Computed values

Compound & Symmetry & System & Functional & Result & expt. \\
\hline
ReNb12Bi3O36 & P1 & - & r2SCAN meta-GGA & G 64 GPa; Young's modulus E 155 GPa & - \\
Sc5PS4 & Immm & - & r2SCAN meta-GGA & ΔH_f -2.06 eV/atom & - \\
GaHf4C2 & Cmcm & - & r2SCAN meta-GGA & ΔH_f -0.84 eV/atom & - \\
defect chalcopyrite CdAl2Se4 & I-4 & - & HSE06 hybrid DFT & calculated energy gap 3.13 eV & band gap 3.08 eV (13 K, optical energy gap) \\
C15 Co2Zr & - & - & r2SCAN meta-GGA & K_0 165 GPa & bulk modulus 153 GPa \\
Li2Tl2GeTe4 & Ibam & - & r2SCAN+rVV10 & magnetic moment per atom 0.00 Bohr magnetons per atom & - \\
Ru2SrAs2 & I4/mmm & - & r2SCAN meta-GGA & V/N 19.9 Å^3/atom & - \\
ScTe & P63/mmc & - & r2SCAN meta-GGA & density ρ 5.64 g/cm3; energy above the convex hull of competing phases 17 meV/atom; E_coh per atom 4.46 eV/atom; D(E_F) 0.61 per eV per atom & ScTe (hexagonal, P63/mmc): density 5.65 g/cm³ (298 K) \\
BeY2CaO5 & Pna21 & - & DD-r2SCANH with spin-orbit coupling & smallest vertical gap relative to the band gap E_g, both from DD-r2SCANH 0.00 eV & - \\
SnCu2K2Te4 & Fmm2 & - & HSE06 hybrid DFT & V/N 30.3 Å^3/atom & - \\
In2SnO5 & Pnma & interstitial Co & r2SCAN, against HSE06's band edges & depth ΔE of the deepest defect level from the closer of E_c and E_v 1.13 eV & - \\
Ta2BaRb2O7 & I4/mmm & - & HSE06 hybrid DFT & calculated minimum direct band gap 3.94 eV; calculated electronic band gap E_g with SOC included 3.58 eV & - \\
spinel ZnGa2O4 & Fd-3m & no spin & r2SCAN+rVV10 & calculated energy gap 3.24 eV & - \\
Ga2Al4O8(O2) & Pnnm & (010) surface & r2SCAN meta-GGA & surface energy γ 1.19 J m-2 & - \\
Al15Zn16SbO16N16 & Cm & - & r2SCANh & calculated energy gap 2.85 eV & - \\
Zr2MgN & R-3m & - & r2SCAN meta-GGA & K_0 97 GPa & - \\